First-principles data

PET-MAD-S 1.6+D3(BJ) (machine-learned potential) run on hexagonal In2 S1 Se1 [P63mc, No. 186] finished: atomic volume = 27.8 A^3/atom
WC run on cubic SrSnO3 [Pm-3m] finished: atomic volume = 13.7 A^3/atom [experiment: SrSnO3 (Pnma): volume = 13.13 Å³/atom (diffraction)]
DFT (LDA) run on tetragonal thallium indium diselenide [I4/mcm, No. 140] finished: atomic volume = 26.0 A^3/atom [experiment: volume = 27.90 Å³/atom (diffraction)]
PET-OMAD-S (machine-learned potential) run on tetragonal Hf2 O6 Ti1 [I4/mmm, No. 139], under 4 GPa pressure finished: atomic volume = 10.0 A^3/atom
CHGNet 0.3.0 (machine-learned potential) run on triclinic Al1 Cu1 [P-1, No. 2] finished: atomic volume = 14.0 A^3/atom [experiment: Al1 Cu1 (C2/m): volume = 14.03 Å³/atom (diffraction)]
DFT (PBEsol) run on tetragonal Cu1 Li1 S1 [P-42m, No. 111] finished: atomic volume = 13.9 A^3/atom
DFT (PBE) run on PdCo [P-3m1], -3% biaxial strain in the (0001) plane (remark: not the ground state) finished: atomic volume = 12.8 A^3/atom
DFT (r2SCAN) run on trigonal Al5 Ga1 Sb6 [P3m1, No. 156] finished: atomic volume = 29.4 A^3/atom
PBEsol+D3(BJ) run on cubic Cs1 I6 Rb1 Sn1 [F-43m, No. 216], uniaxially strained by +2.25% along [111] finished: atomic volume = 39.7 A^3/atom
MACE-MPA-0 (machine-learned potential) run on Nb2S5 [C2/m] finished: atomic volume = 26.7 A^3/atom
DFT (LDA) run on Cs2NaYF6 [Fm-3m] finished: atomic volume = 16.9 A^3/atom
DFT (PBE) run on monoclinic Mo1 O6 W1 [P21/m, No. 11], under 4 GPa pressure finished: atomic volume = 13.9 A^3/atom
DFT (PBEsol) run on GaAlAs2 [P3m1] finished: atomic volume = 22.8 A^3/atom
DFT (r2SCAN) run on tetragonal Ag1 Cs1 F3 [I4/mcm, No. 140] finished: atomic volume = 17.5 A^3/atom [experiment: volume = 17.94 Å³/atom (diffraction)]
vdW-DF-C09 run on CaHfPt2 [Amm2] finished: atomic volume = 19.4 A^3/atom
DFT (PBEsol) run on hexagonal Co3 Cu3 Ni1 Zn1 [P-6m2, No. 187] finished: atomic volume = 11.1 A^3/atom
DFT (r2SCAN) run on TaNbC2 [R-3m], +0.75% uniaxial strain along [0001] finished: atomic volume = 11.2 A^3/atom
DFT (PBE) run on hexagonal Cr1 Fe1 P2 Pt2 [P-62m, No. 189] finished: atomic volume = 14.0 A^3/atom
DFT (PBEsol) run on hexagonal mercury sulfide (HgS) [P63/mmc, No. 194] finished: atomic volume = 21.0 A^3/atom [experiment: HgS (F-43m): volume = 25.05 Å³/atom (diffraction)]
MACE-MPA-0 (machine-learned potential) run on ScAlO3 [C2/m] finished: atomic volume = 11.6 A^3/atom [experiment: ScAlO3 (Pnma): volume = 9.30 Å³/atom (diffraction)]
MEAM (force field) run on hexagonal close-packed yttrium, (0001) biaxial strain, ε = +2.4% finished: atomic volume = 34.2 A^3/atom [experiment: unstrained Y (P63/mmc): volume = 33.01 Å³/atom (diffraction)]
DFT (r2SCAN) run on half-Heusler TmNiSb finished: atomic volume = 20.8 A^3/atom [experiment: volume = 20.26 Å³/atom (diffraction)]
MACE-MPA-0 (machine-learned potential) run on tetragonal O6 Pb1 Sr1 Ti2 [I-42m, No. 121] finished: atomic volume = 12.4 A^3/atom
DFT (r2SCAN) run on monoclinic Cd3 Hg1 S1 Te3 [Pm, No. 6], (100) biaxial strain, ε = +1% finished: atomic volume = 33.2 A^3/atom